NaCu2P2 (I4/mmm)
functional: DFT-PBE
volume: 15.3 Å³ per atom

Li2AgSb (F-43m)
functional: DFT-HSE06
volume: 18.1 Å³ per atom
measured: volume = 17.83 Å³/atom (diffraction)

KLiMoO4 (Cc)
functional: DFT-r2SCAN
volume: 16.6 Å³ per atom

AlTaTe (P4/nmm)
functional: DFT-PBEsol
volume: 19.3 Å³ per atom

LaGe2O5F (Cm)
functional: DFT-r2SCAN
volume: 12.6 Å³ per atom

HfVRu2 (P4/mmm)
functional: DFT-PBE
volume: 15.4 Å³ per atom

SrMgCd2 (Cmcm)
functional: DFT-PBE
volume: 28.2 Å³ per atom

Hf2Zr3NiBi3 (P6_3/mcm)
functional: DFT-r2SCAN
volume: 21.6 Å³ per atom

Li4ThGe2 (R-3m)
functional: r2SCAN+rVV10
volume: 18.6 Å³ per atom

wurtzite LiF (P6_3mc)
functional: r2SCAN+rVV10
volume: 9.7 Å³ per atom
measured: LiF (Fm-3m): volume = 8.17 Å³/atom (diffraction)

NaHoTi2O6 (Pm)
functional: DFT-r2SCAN
volume: 10.9 Å³ per atom

Tc4O11F6 (P-1)
functional: r2SCAN+rVV10
volume: 12.7 Å³ per atom

thortveitite-type Sc2Ge2O7 (C2/m)
functional: DFT-HSE06
volume: 12.5 Å³ per atom

Ba3In2UO9 (P-3m1)
functional: r2SCAN+rVV10
volume: 15.3 Å³ per atom

La5Ge3 (P6_3/mcm)
functional: DFT-r2SCAN
volume: 30.7 Å³ per atom

Mo5Ge3 (I4/mcm)
functional: DFT-r2SCAN
volume: 15.0 Å³ per atom

CaBeC (P6_3/mmc)
functional: DFT-r2SCAN
volume: 12.3 Å³ per atom

KNaRhH5 (Pmmm)
functional: DFT-r2SCAN
volume: 13.2 Å³ per atom

SrCaSi (Pnma)
functional: DFT-HSE06
volume: 33.9 Å³ per atom
measured: volume = 30.63 Å³/atom (diffraction)

Pa2Os3Al9 (Cmcm)
functional: DFT-r2SCAN
volume: 16.6 Å³ per atom

tetragonal ZrF4
functional: DFT-r2SCAN
volume: 12.1 Å³ per atom
measured: volume = 12.04 Å³/atom (293 K, diffraction)

NiGa2Se4 (I4/m)
functional: r2SCAN+rVV10
volume: 22.7 Å³ per atom

CeZnAsN (P4/nmm)
functional: DFT-r2SCAN
volume: 17.9 Å³ per atom

MgTcP (P4/nmm)
functional: DFT-r2SCAN
volume: 16.1 Å³ per atom